DFT results

| compound | symmetry | case | method | remark | result | expt. |
|---|---|---|---|---|---|---|
| Rb3PtH5 | P4/mbm | neutral H vacancy (6-fold site), 36-atom cell, from the pure elements | PET-OMat-S (machine-learned potential) | - | formation enthalpy 0.49 eV | - |
| tetragonal LaZnAs2 | P4/nmm, no. 129 | - | SevenNet-l3i5 (machine-learned potential) | - | cell volume per atom 22.6 Å^3/atom | - |
| trigonal Zr3RuAl3Ge2 | P31m, no. 157 | Ga-on-Ge substitution (Ga_Ge), 1 in 6 | DFT (r2SCAN) | - | N(E) within ~0.4 eV of E_F 0.490 states/eV per atom | - |
| Ti6CuZn | P4/mmm | neutral Ti vacancy (next to 8 Ti and 4 Zn), 32-atom cell | hybrid DFT (HSE06) | - | N(E) within ~0.4 eV of E_F 0.959 states/eV per atom | - |
| Ag2Al2S3Se | C2 | - | hybrid DFT (HSE06) | - | calculated largest energy gap near the Fermi level 2.923 eV; calculated E_LUMO − E_HOMO 2.923 eV | - |
| triclinic InGaP2 | P1, no. 1 | Zn-on-Ga substitution (Zn_Ga) (site 2 of 2), 1 in 8 | SevenNet-l3i5+D3(BJ) (machine-learned potential) | - | substitution energy E_sub 0.45 eV | - |
| SnZnSSe | R3m | sheet, 2 layers | HSE06@PBE | - | calculated smallest direct gap 2.115 eV | - |
| YbAu3 | Pmmn | (100) surface, 9.9 Å film | DFT (PBEsol) | - | surface energy σ 0.95 J m⁻² | - |
| SrY2F8 | C2 | (001) surface, 15.4 Å film | DFT (PBEsol) | - | surface energy σ 0.50 J m⁻² | - |
| FeIr4Zn | - | (110) film, about 8 Å thick, with Os for the outermost Fe | BEEF-vdW | - | workfunction 5.50 eV | - |
| tetragonal Hf2Nb2Zn | I4/mmm, no. 139 | - | PET-OMAD-S (machine-learned potential) | without LO-TO splitting | highest Γ-point phonon frequency 204 cm^-1 | - |
| orthorhombic In2AlNP2 | Imm2, no. 44 | - | mTASK | - | m_e* 0.14 m₀ | - |
| (11-20)-oriented rhombohedral CdS surface | R3m, no. 160 | 10.3 Å film | GAM | - | ionization energy 6.09 eV | CdS (P63mc): ionisation energy 7.21 eV |
| monoclinic Hg2Zn8S2Te5Se3 | C2, no. 5 | - | Stillinger-Weber (force field) | - | incompressibility 68 GPa | - |
| (11-20)-oriented trigonal CaSn2Te3 surface | P-3m1, no. 164 | 8.9 Å film | hybrid DFT (HSE06) | - | calculated smallest direct gap 1.807 eV | - |
| orthorhombic VW3N4 | Pmm2, no. 25 | neutral missing N atom (Va_N) (next to 2 V and 4 W), 32-atom cell, from the pure elements | DFT (r2SCAN) | - | formation enthalpy 0.95 eV | - |
| orthorhombic Ba2AuZn3 | Fmmm, no. 69 | neutral missing Ba atom (V_Ba) (next to 4 Au and 8 Zn), 36-atom cell | DFT (r2SCAN) | - | N(E) within ~0.4 eV of E_F 0.665 states/eV per atom | - |
| monoclinic MgGeO3 | Cm, no. 8 | - | DFT (r2SCAN) | - | cell volume per atom 10.8 Å^3/atom | MgGeO3 (C2/c): volume 10.88 Å³/atom (293 K, diffraction) |
| monoclinic Au4Cu2Zn3 | C2/m, no. 12 | - | PET-MAD-S 1.6 (machine-learned potential) | - | softest optical mode frequency at q = 0 (negative if unstable) 47.02 cm^-1 | - |
| Y6As2PS3 | P-1 | neutral As vacancy, 36-atom cell | HSE12s | - | N(E) within ~0.4 eV of E_F 0.302 states/eV per atom | - |
| tetragonal ZrTi4Co | P4/mmm, no. 123 | - | DFT (PBEsol) | - | single-crystal elastic constant C13 100.6 GPa; single-crystal elastic constant C33 151.7 GPa; single-crystal elastic constant C44 56.08 GPa; max. atomic spin moment m_s 0.353 μ_B; ν_VRH 0.331; v_L (polycrystal) 5.691 km/s | - |
| hexagonal Sc2Co12P7 | P-6, no. 174 | neutral missing Sc atom (V_Sc) (18-fold site), 42-atom cell | DFT (r2SCAN) | doubtful: the average over energy may be far from the value at the Fermi level itself, and can even change the other way | N(E) within ~0.4 eV of E_F 0.494 states/eV per atom; electron spin polarization in an energy window around E_F 8.89 % | - |
| rhombohedral Mg2Pt3Ga2 | R-3m, no. 166 | neutral Pt-on-Mg antisite (Pt_Mg), 28-atom cell, from the pure elements | DFT (r2SCAN) | - | formation enthalpy 1.36 eV | - |
| MgAu2Bi | P4/mmm | (110) surface, 4.8 Å film | HSE12s | - | N(E) within ~0.2 eV of E_F 0.397 states/eV per atom | - |